Simulation summary

Crystal, Space group, Theory, V/N [A^3/atom], expt.
Y₂O₃, No. 167, DFT (r2SCAN), 14.6, Y2O3 (Ia-3): volume 14.91 Å³/atom (diffraction)
V₃Sb₄, No. 12, r²SCAN+rVV10, 21.0, -